Computed values

| compound | space group | case | expt. | functional | remark | result |
|---|---|---|---|---|---|---|
| bcc Ag | - | - | - | DFT-PBEsol | - | D(E) averaged from about 0.2 eV below to about 0.2 eV above E_F 0.279 states/eV per atom; mean carrier speed at the Fermi energy 13.77 10⁵ m/s; c11 108.9 GPa; c12 119.5 GPa; c44 69.09 GPa |
| WReSe4 | P-6m2 | - | - | PBE+D3(BJ) | - | volume per atom 19.6 A^3/atom |
| alpha-PbO2-type GeO2 | - | - | GeO2 (rutile, P42/mnm): band gap = 4.68 eV (10 K, optical absorption) | DFT (LDA) | - | calculated minimum direct band gap 1.416 eV |
| Pt2PdNiSi4 | Pm | -1% biaxial strain in the (001) plane | - | PET-OMat-S (machine-learned potential) | - | strain-induced change in total energy 2.026 meV atom⁻¹; mean in-plane normal stress in the tension-positive convention -2.291 GPa |
| NiAs-type PtSn | - | uniaxial [11-20] strain of +1% | - | DFT-r2SCAN | - | DOS at E_F 0.358 states/eV per atom; mean carrier speed at the Fermi energy 10.12 10⁵ m/s |
| Bi2CdO4 | I4/mmm | external pressure of 4 GPa | Bi2CdO4 (I41/amd) at ambient pressure: volume = 17.49 Å³/atom (293 K, diffraction) | PET-MAD-S 1.6 (machine-learned potential) | - | volume per atom 14.5 A^3/atom |
| FeClBr | - | isolated sheet | - | DFT-PBEsol | - | calculated band gap E_g 0.00 eV |
| PbRu2SnO6 | P4/mmm | external pressure of 4 GPa | - | DFT-PBEsol | - | volume per atom 11.9 A^3/atom |
| TaNbO5 | I4mm | at 8 GPa | - | HSE06@PBE | - | calculated band gap E_g 3.31 eV |
| SnGeO4 | Pnc2 | - | - | PBE0@PBE | - | calculated band gap E_g 3.91 eV |
| Ir2Co3Al5 | P-6m2 | - | - | DFT-PBEsol | - | magnetic moment 0.22 μB per atom |
| Ga4Cl7 | R-3m | external pressure of 6 GPa | - | DFT-r2SCAN | - | electron band mass 0.55 m_0 |
| NiAl2 | P-3m1 | -1.6% uniaxial strain along [0001] | - | DFT-PBEsol | - | average strain perpendicular to the loading direction 0.388 % |
| Ta2NbC3 | I4/mmm | +3% shear deformation between [100] and [001] | - | DFT-PBE | - | calculated band gap E_g 0.00 eV |
| YScInN3 | P3m1 | ε_biax = +3% in the (0001) plane, all other strains zero | - | DFT-PBE | - | calculated band gap E_g 1.25 eV |
| LuNaSSe | I4_1md | uniaxial [110] strain of +1.5% | - | PBE0+D3(BJ)-ATM | - | calculated band gap E_g 3.58 eV |
| Li2MnF6 | P4_2/mnm | -1.6% equibiaxial strain in (001) | - | RPBE | - | reciprocal of the direction-averaged inverse hole effective mass 6.088 m_0; largest atomic spin magnetic moment 2.642 Bohr magnetons |
| ordered NbAs0.5P0.5 | Imm2 | uniaxial [001] strain of -1% | - | SevenNet-0 (machine-learned potential) | - | strain-induced change in total energy 0.683 meV atom⁻¹; uniaxial tensile stress (negative in compression) -1.282 GPa |
| Zr3GeO8 | P-43m | - | Zr3GeO8 (I-42m): volume = 10.91 Å³/atom (diffraction) | LAK | - | volume per atom 11.1 A^3/atom |
| zincblende GaSb | F-43m | uniaxial [111] strain of -1.5% | unstrained GaSb (F-43m): density = 5.619 g/cm³ (single crystal, 293 K); unstrained GaSb (diamond-like, F-43m): a = 6.095 Å | DFT (LDA) | - | lattice parameter a 6.028 Å; ρ_calc 5.809 g/cc; average nearest-neighbor distance 2.598 Å; shortest bond length from Sb to its first coordination sphere 2.598 Å; longest Sb bond length in the first coordination shell 2.614 Å; average strain perpendicular to the loading direction 0.337 % |
| WSeTe | - | isolated sheet, in-plane strain: +4.8%, biaxial | - | DFT-r2SCAN | doubtful | electron affinity (EA) 4.72 eV |
| Ni2MnSn | Fm-3m | in the unit cell of Ni2MnGa | unstrained Ni2MnSn (Fm-3m): saturation moment per atom = 1.012 μB (saturation magnetisation) | DFT-PBE | - | magnetic moment 0.93 μB per atom |
| SnGeSiS6 | Cc | - | - | HSE06@PBE | - | calculated minimum direct band gap 2.957 eV |
| ZnCr2O4 | I4_1/amd | - | - | LDA+U | - | calculated minimum direct band gap 2.566 eV |
| InGe | P6_3/mmc | - | - | rev-vdW-DF2 | doubtful: it includes the strain energy of another functional's geometry | formation energy from the elements 0.22 eV/atom |
| Y2AlBN4 | P3m1 | external pressure of 8 GPa | - | DFT-PBEsol | - | volume per atom 12.4 A^3/atom |
| HfNbO4 | P-4m2 | - | - | MACE-MPA-0 (machine-learned potential) | - | volume per atom 11.1 A^3/atom |
| ordered MoS1.5Te0.5 | Imm2 | +1.5% equibiaxial strain in (010) | - | PBE+D3(BJ) | - | longest Te bond length in the first coordination shell 2.703 Å; strain along the (010) plane normal -0.652 % |
| paratellurite (TeO2) | - | ε_biax = +3% in the (100) plane, all other strains zero | - | DFT-PBEsol | - | average nearest-neighbor distance 1.909 Å; shortest bond length from O to its first coordination sphere 1.909 Å; longest O bond length in the first coordination shell 2.143 Å |
| Sc2In3Al2N7 | R3m | +1.5% uniaxial strain along [0001] | - | DFT-r2SCAN | - | electron band mass 0.57 m_0 |
| Sb4As3I3 | Cm | - | - | DFT-r2SCAN | doubtful: it includes the strain energy of another functional's geometry | formation energy from the elements -0.08 eV/atom |
| Sn3Si3C4Ge2 | P3m1 | uniaxial [1-100] strain of -1.5% | - | DFT (LDA) | - | D(E) averaged from about 0.4 eV below to about 0.4 eV above E_F 0.136 states/eV per atom |